DFT results

As measured, Ni0.75Pd0.25 (alloy, Fm-3m) has a saturation moment per atom of 0.59 μB.
Q: What does r2SCAN+rVV10 give for PdNi3 [Fm-3m, cubic]?
A: The magnetic moment is 0.61 μB/atom.

Q: What does DFT (PBE) give for OsRu [Cmmm, orthorhombic]?
A: The magnetic moment is 0.53 μB/atom.

Experimentally, unstrained FeSi (phase not stated) has a saturation moment per atom of 0.1 μB (5 K, disordered alloy, per Fe atom, magnetisation measurements).
Task: estimate the DFT (PBEsol) result for FeSi (iron monosilicide) [P2_13, cubic] (cell parameters taken from RuSi).
Answer: magnetic moment 0.52 μB/atom

Q: What does DFT (PBEsol) give for FeCdO2 [P4/mmm, tetragonal] (1.5 GPa)?
A: The magnetic moment is 0.80 μB/atom.